Computed values

Formula  Space group  Case  Theory  Remark  Result  measured
Sr2Pd2FeRuGe4  C222  -  DFT-PBEsol  -  DOS near E$_F$ (about ±0.4 eV) 0.558 states/eV per atom; highest Γ-point phonon frequency of the simulation cell 254.6 cm-1; mixing enthalpy with respect to I$\bar{4}$m2 SrPdRuGe$_2$ and I$\bar{4}$m2 SrPdFeGe$_2$ 0.412 meV per atom  -
SiC (silicon carbide)  P4$_2$/mnm, no. 136  -  r²SCAN+D4  -  V/N 11 Å³/atom  SiC (R3m): volume 10.36 Å³/atom (diffraction)
Ca$_4$AsSbO  I4mm, no. 107  -  r²SCAN+D3(BJ)  -  V/N 24 Å³/atom  -
HfTa$_2$Pt$_2$S$_{10}$  C2/m, no. 12  (100) in-plane biaxial strain of +0.75%  r²SCAN+D3(BJ)  without LO-TO splitting  highest phonon wavenumber at q = 0 (without LO–TO splitting) 375 cm-1  -
Mg2Cd2HgTe5  R3m  -3.6% biaxial strain in the (0001) plane, other dimensions held  DFT-r2SCAN  without LO-TO splitting  highest phonon wavenumber at q = 0 (without LO–TO splitting) 299 cm-1  -
Cd$_2$Hg$_4$STe$_5$  P3m1, no. 156  uniaxially strained by +1% along [1$\bar{1}$00]  DFT-HSE06  -  calculated energy band gap 0.0 eV  -
SrPd$_5$  P6/mmm, no. 191  -  PET-OMat-S (machine-learned potential)  -  lowest Γ-point phonon frequency excluding acoustic modes (imaginary reported as negative) 59.24 cm-1  -
CaVO2H  P4/mmm  -  SOGGA  not the ground state; doubtful  second-order elastic constant C$_{33}$ 248.2 GPa; second-order elastic constant C$_{44}$ 61.41 GPa; Voigt-Reuss-Hill Poisson ratio ν$_{VRH}$ 0.259; longitudinal wave speed c$_L$ in a polycrystal 8.341 km s⁻¹; isotropic aggregate V$_S$ 4.761 km s⁻¹; Debye temperature (elastic) 731.9 K  -
CaMgTl$_2$I$_6$  Pm, no. 6  -  DFT-HSE06  doubtful: it includes the strain energy of another functional's geometry  mixing enthalpy with respect to P21/m CaTlI$_3$ and P21/m MgTlI$_3$ 6.156 meV per atom  -
Ta2NbV3Mn6  Cmmm  +3% biaxial strain in the (010) plane  PET-OMat-S (machine-learned potential)  -  lowest Γ-point phonon frequency excluding acoustic modes (imaginary reported as negative) 103.7 cm-1  -
K4OBrI  I4mm  -  DFT-PBEsol  doubtful  mean electronic dielectric constant ε$_∞$ 2.918; directionally averaged long-wavelength refractive index 1.708  -
WSe$_3$ (tungsten triselenide)  Pm$\bar{3}$m, no. 221  -  DFT-r2SCAN  -  V/N 30 Å³/atom  -
Li$_3$PSe$_4$ (lithium tetraselenophosphate)  Pmn2$_1$, no. 31  -  DFT-HSE06  -  V/N 23 Å³/atom  -
Li$_3$Ga  Fm$\bar{3}$m, no. 225  (110) in-plane biaxial strain of -1.2%  DFT-PBEsol  without LO-TO splitting  highest phonon wavenumber at q = 0 (without LO–TO splitting) 405 cm-1  -
Nb$_2$IrZn  P4/mmm, no. 123  -  DFT-PBEsol  -  room-temperature resistivity 28 μΩ-cm  -
Ba$_2$SrY$_4$O$_9$  R3, no. 146  -  DFT-r2SCAN  -  enthalpy of formation -3.5 eV atom⁻¹  -
Na$_2$Ga$_2$S$_3$Se  C2, no. 5  -  DFT-r2SCAN  -  enthalpy of formation -1.1 eV atom⁻¹  -
Ba$_2$PbGeO$_6$  P2$_1$, no. 4  -  DFT-r2SCAN  -  lowest Γ-point phonon frequency excluding acoustic modes (imaginary reported as negative) 36.87 cm-1; mean electronic dielectric constant ε$_∞$ 3.548; directionally averaged long-wavelength refractive index 1.884  -
RbLiZnO$_2$  P3m1, no. 156  -  MACE-MPA-0 (machine-learned potential)  -  bulk modulus 66 GPa  -
MnCo$_2$Ga$_3$  P4/mmm, no. 123  -  DFT-PBEsol  -  bulk modulus 176 GPa  -
TaIrCo  P6$_3$/mmc, no. 194  -  DFT-HSE06  -  second-order elastic constant C$_{33}$ 575.3 GPa; second-order elastic constant C$_{44}$ 128.8 GPa; Voigt-Reuss-Hill Poisson ratio ν$_{VRH}$ 0.292; longitudinal wave speed c$_L$ in a polycrystal 5.410 km s⁻¹; isotropic aggregate V$_S$ 2.931 km s⁻¹; Debye temperature (elastic) 407.6 K  -
CS$_{14}$  R$\bar{3}$m, no. 166  under an applied pressure of 6 GPa  SevenNet-0+D3(BJ) (machine-learned potential)  -  lowest Γ-point phonon frequency excluding acoustic modes (imaginary reported as negative) 16.30 cm-1  -
SrMg2H6  P4/mmm  -  optB86b-vdW  -  V/N 13 Å³/atom  -
MgZn$_2$Se$_2$Te  Cm, no. 8  -  DFT-r2SCAN  -  V/N 26 Å³/atom  -